InNa [Pmmn, orthorhombic] by MACE-MPA-0 (machine-learned potential) (remark: without LO-TO splitting) => highest phonon wavenumber at q = 0 (without LO–TO splitting) 163 cm⁻¹
YCuTe2 [P3m1], +2.4% biaxial strain in the (10-10) plane, other dimensions held by PBEsol (remark: without LO-TO splitting) => highest phonon wavenumber at q = 0 (without LO–TO splitting) 174 cm⁻¹
HgSe2Sn [P-4m2, tetragonal] by PET-OMAD-S (machine-learned potential) (remark: without LO-TO splitting) => highest phonon wavenumber at q = 0 (without LO–TO splitting) 151 cm⁻¹
Cd3O7Zn4 [Imm2, orthorhombic] by SevenNet-0 (machine-learned potential) (remark: without LO-TO splitting) => highest phonon wavenumber at q = 0 (without LO–TO splitting) 499 cm⁻¹
CdSe3Te3Zn5 [P3m1, trigonal] by PBEsol (remark: without LO-TO splitting) => highest phonon wavenumber at q = 0 (without LO–TO splitting) 229 cm⁻¹
IrMnTi2 [P4/mmm, tetragonal] by SevenNet-l3i5 (machine-learned potential) (remark: without LO-TO splitting) => highest phonon wavenumber at q = 0 (without LO–TO splitting) 289 cm⁻¹
Ni3PtSi8 [Cmmm, orthorhombic] by PET-OMat-S (machine-learned potential) (remark: without LO-TO splitting) => highest phonon wavenumber at q = 0 (without LO–TO splitting) 393 cm⁻¹
TaMoCo2 [Cmmm], +1.2% shear strain between [001] and [100] by PBEsol (remark: without LO-TO splitting) => highest phonon wavenumber at q = 0 (without LO–TO splitting) 265 cm⁻¹
rock-salt tantalum carbide [Fm-3m, cubic] by SevenNet-l3i5 (machine-learned potential) (remark: without LO-TO splitting) => highest phonon wavenumber at q = 0 (without LO–TO splitting) 495 cm⁻¹
wurtzite magnesium telluride, P = 6 GPa by r²SCAN (remark: without LO-TO splitting) => highest phonon wavenumber at q = 0 (without LO–TO splitting) 307 cm⁻¹
IrNbS [Pmn2_1, orthorhombic] by PET-MAD-S 1.6+D3(BJ) (machine-learned potential) (remark: without LO-TO splitting) => highest phonon wavenumber at q = 0 (without LO–TO splitting) 388 cm⁻¹
C6Cr2Ta3W [P3, trigonal] by SevenNet-0 (machine-learned potential) (remark: without LO-TO splitting) => highest phonon wavenumber at q = 0 (without LO–TO splitting) 756 cm⁻¹
Be3Te4Zn [R3m, rhombohedral] by PBEsol (remark: without LO-TO splitting) => highest phonon wavenumber at q = 0 (without LO–TO splitting) 499 cm⁻¹
tetragonal bismuth oxybromide [P4/nmm, tetragonal], uniaxial [100] strain of +0.75% by rev-vdW-DF2 (remark: without LO-TO splitting) => highest phonon wavenumber at q = 0 (without LO–TO splitting) 448 cm⁻¹
ClIO8Pd [R3, rhombohedral] by rVV10 (remark: without LO-TO splitting) => highest phonon wavenumber at q = 0 (without LO–TO splitting) 1106 cm⁻¹
TaS2, sheet, +2% biaxial strain in its plane by PBE (remark: without LO-TO splitting) => highest phonon wavenumber at q = 0 (without LO–TO splitting) 380 cm⁻¹
Ba3GeO4 [Pm-3m, cubic] by MACE-MPA-0 (machine-learned potential) (remark: without LO-TO splitting) => highest phonon wavenumber at q = 0 (without LO–TO splitting) 247 cm⁻¹
epsilon-InSe [P-6m2] by PET-OMAD-S+D3(BJ) (machine-learned potential) (remark: without LO-TO splitting) => highest phonon wavenumber at q = 0 (without LO–TO splitting) 229 cm⁻¹ [expt.: highest zone-centre phonon = 226 cm⁻¹ (Raman scattering)]
YbTe [Fm-3m] by PET-OMat-S (machine-learned potential) (remark: without LO-TO splitting) => highest phonon wavenumber at q = 0 (without LO–TO splitting) 146 cm⁻¹ [expt.: zone-centre TO phonon = 98 cm⁻¹ (IR)]
AgAl3Cu [P3m1, trigonal] by EAM (force field) (remark: without LO-TO splitting) => highest phonon wavenumber at q = 0 (without LO–TO splitting) 287 cm⁻¹
O6Pt3Te [R3, rhombohedral] by CHGNet 0.3.0 (machine-learned potential) (remark: doubtful: it relaxed to a cell whose proportions differ from the given one's by over 8%; without LO-TO splitting) => highest phonon wavenumber at q = 0 (without LO–TO splitting) 499 cm⁻¹
2H-tungsten disulfide, -2.25% uniaxial deformation along [11-20], cell otherwise fixed by SevenNet-l3i5+D3(BJ) (machine-learned potential) (remark: without LO-TO splitting) => highest phonon wavenumber at q = 0 (without LO–TO splitting) 447 cm⁻¹ [expt.: unstrained WS2 (P63/mmc): highest zone-centre phonon = 438.3 cm⁻¹ (powder, 300 K, infrared reflectance)]
hcp copper [P6_3/mmc, hexagonal], +0.8% isotropic strain within the (0001) plane by PBEsol (remark: without LO-TO splitting) => highest phonon wavenumber at q = 0 (without LO–TO splitting) 261 cm⁻¹
ordered Ta0.5Nb0.5P [P-6m2, hexagonal] by PBEsol (remark: without LO-TO splitting) => highest phonon wavenumber at q = 0 (without LO–TO splitting) 405 cm⁻¹
Sc2GaAlO6 [P-6m2] by SevenNet-0 (machine-learned potential) (remark: without LO-TO splitting) => highest phonon wavenumber at q = 0 (without LO–TO splitting) 744 cm⁻¹
GeNi3Si2 [P2_1/m, monoclinic] by PET-OMat-S (machine-learned potential) (remark: without LO-TO splitting) => highest phonon wavenumber at q = 0 (without LO–TO splitting) 381 cm⁻¹
ordered Si0.5Ge0.5 [Cm, monoclinic], P = 1.5 GPa by Tersoff (force field) (remark: without LO-TO splitting) => highest phonon wavenumber at q = 0 (without LO–TO splitting) 522 cm⁻¹ [expt.: Si0.5Ge0.5 (diamond-type random alloy, Fd-3m): highest zone-centre phonon = 490 cm⁻¹ (film, 300 K, Raman scattering)]
Li2OSeZn [P4/mmm, tetragonal], uniaxial [100] strain of +1.2% by PBE (remark: without LO-TO splitting) => highest phonon wavenumber at q = 0 (without LO–TO splitting) 495 cm⁻¹
B2 AgMg by r²SCAN (remark: without LO-TO splitting) => highest phonon wavenumber at q = 0 (without LO–TO splitting) 207 cm⁻¹
SnSi5Ge6 [C2], +2% biaxial strain in the (010) plane, other dimensions held by PET-MAD-S 1.6 (machine-learned potential) (remark: without LO-TO splitting) => highest phonon wavenumber at q = 0 (without LO–TO splitting) 384 cm⁻¹
Lu [P63/mmc] by PBE (remark: without LO-TO splitting) => highest phonon wavenumber at q = 0 (without LO–TO splitting) 121 cm⁻¹
ordered In0.5Ga0.5Se [P6_3mc, hexagonal], -1.5% isotropic strain within the (0001) plane by PBE+D3(BJ) (remark: without LO-TO splitting) => highest phonon wavenumber at q = 0 (without LO–TO splitting) 276 cm⁻¹